Sc6Ru5Sn in Immm; GGA-PBEsol; volume 17 Å³/atom
α-tungsten diphosphide; PET-OMat-S (machine-learned potential); volume 15 Å³/atom; vs experiment: volume = 14.60 Å³/atom (diffraction)
orthorhombic Hf₂TiIrO₈ in No. 35; SevenNet-0 (machine-learned potential); volume 12 Å³/atom
rhombohedral ordered Mg₀.₅Cd₀.₅Te in No. 160; HSE06; volume 35 Å³/atom
Sc5PAs4 in Immm; r²SCAN; volume 20 Å³/atom
monoclinic ordered AgAlSe₀.₅S₁.₅ in No. 5; HSE06; volume 22 Å³/atom
orthorhombic Ti₄NiAl₇ in No. 71; MACE-MPA-0 (machine-learned potential); volume 15 Å³/atom
hexagonal tungsten dinitride (WN₂) in No. 181; GGA-PBEsol; volume 21 Å³/atom; vs experiment: WN2 (R-3m): volume = 13.18 Å³/atom (diffraction)
rhombohedral CdAl₄As₄Se in No. 160; GGA-PBEsol; volume 24 Å³/atom
monoclinic Al₂Ga₃N₃As₂ in No. 5; r²SCAN; volume 15 Å³/atom
orthorhombic Cs₂AsPS₆ in No. 44; HSE06; volume 34 Å³/atom
PbBi2Se4 in C2/m; GFN1-xTB (tight binding); volume 26 Å³/atom